r2SCAN+D3(BJ) predicts that a (110) slab of cubic ZnTe (15.0 Å slab) has an electron affinity χ of 3.2 eV. Experiment gives ZnTe (cubic, F-43m) an electron affinity of 3.53 eV (298 K). PBE predicts that a (101) slab of Bi2O2Te (I4/mmm) (11.5 Å slab) has an electron affinity χ of 3.4 eV. revTPSS predicts that a 2D slab of ZrSSe has an electron affinity χ of 5.3 eV. PBE predicts that a (001) slab of B1 PbS (15.1 Å slab) has an electron affinity χ of 3.5 eV. As measured, PbS (Fm-3m) has an electron affinity of 4.6 eV (300 K). HSE06@PBE predicts that the (100) surface of In2GaP3 (I-4m2) (6.1 Å film) has an electron affinity χ of 4.4 eV. LDA predicts that a 2D slab of 4H-CdI2 (P63mc) (1-layer-thick film) has an electron affinity χ of 4.0 eV. LDA gives a 2D slab of ZrS2 (P63mc) (N = 2 layers) (remark: doubtful) an electron affinity χ of 5.6 eV. r2SCAN gives a (010) slab of Al3P2As (Imm2) (5.9 Å slab) an electron affinity χ of 5.1 eV. HSE06@PBE gives a (110) slab of B2 KCl (Pm-3m) (16.3 Å slab) an electron affinity χ of 1.1 eV. When KCl (Fm-3m) is measured, the electron affinity is 0.6 eV (published photoelectric threshold minus luminescence-excitation gap). PBE+D3 predicts that the (100) surface of tetragonal BaPbO3 (I4/mcm) (6.0 Å film) has an electron affinity χ of 4.7 eV. PBE gives a (100) slab of Sr2HfTiO6 (I4/m) (11.3 Å slab) an electron affinity χ of 3.0 eV. r2SCAN predicts that a (11-20) slab of In2Ga2AlSb5 (R3m) (6.8 Å slab) has an electron affinity χ of 4.5 eV. AM05 gives a (110) slab of zincblende ZnO (9.7 Å slab) an electron affinity χ of 4.8 eV. Experiment gives ZnO (P63mc) an electron affinity of 4.2 eV (approximate value). PBE predicts that a (110) slab of zincblende GaAs (F-43m) (4.0 Å slab) has an electron affinity χ of 3.7 eV. Experiment gives it an electron affinity of 4.07 eV (single crystal, (110) face, photoelectric threshold minus gap). PBEsol predicts that a (010) slab of BiSI (Pnma) (8.3 Å slab) has an electron affinity χ of 4.3 eV. In the lab, BiSI (Pnma) shows an electron affinity of 4.3 eV (film, nanostructure, UPS ionisation energy minus optical gap). LDA gives a 2D slab of WMoSe4 (C2/m) (N = 2 layers) an electron affinity χ of 4.2 eV. PBE gives a (001) slab of scheelite-type PbWO4 (6.0 Å slab) an electron affinity χ of 3.3 eV. HSEsol gives a (0001) slab of ilmenite MgTiO3 (4.7 Å slab) an electron affinity χ of 1.6 eV. PBEsol gives a 2D slab of Ge3H (F-terminated in place of the outermost H) an electron affinity χ of 6.9 eV. PBE+D3(BJ) predicts that a 2D slab of Hf2ZrS6 (C2/m) (N = 2 layers) has an electron affinity χ of 5.3 eV. revPBE gives a (110) slab of Ca3BN3 (P4/mmm) (12.6 Å slab) an electron affinity χ of 1.2 eV. r2SCAN+D3(BJ) gives a 2D slab of 4H-SnS2 (P63mc) (N = 3 layers) an electron affinity χ of 5.3 eV. In the lab, SnS2 (P-3m1) shows an electron affinity of 4.16 eV (single crystal, 300 K, slight surface contamination, possible band bending, XPS and IPES). HSE06@PBE predicts that the (11-20) surface of Mg2AsI (R3m) (6.6 Å film) has an electron affinity χ of 3.3 eV. rVV10 predicts that a 2D slab of HfSSe (P3m1) (N = 4 layers) has an electron affinity χ of 5.2 eV. optB88-vdW predicts that a (010) slab of ScGaAlN3 (Imm2) (6.6 Å slab) has an electron affinity χ of 2.8 eV. PBEsol predicts that a (10-10) slab of Cd3Se2Te (P63mc) (11.4 Å slab) has an electron affinity χ of 4.4 eV. PBEsol predicts that a 2D slab of GeSb2SeTe3 (remark: doubtful) has an electron affinity χ of 4.1 eV. PBE predicts that a (010) slab of La3LuO6 (Cm) (5.8 Å slab) (remark: doubtful: the cell's symmetry or starting geometry may have kept it from a lower structure) has an electron affinity χ of 1.2 eV. LAK gives a (11-20) slab of BiSb (R3m) (11.2 Å slab) an electron affinity χ of 4.2 eV. r2SCAN predicts that a (001) slab of perovskite LaRhO3 (10.9 Å slab) has an electron affinity χ of 4.0 eV. PBEsol predicts that a (110) slab of KAlTi2O6 (Amm2) (4.3 Å slab) has an electron affinity χ of 3.1 eV. r2SCAN predicts that a sheet of β-PbO (Pbcm) (1 layer) has an electron affinity χ of 1.8 eV.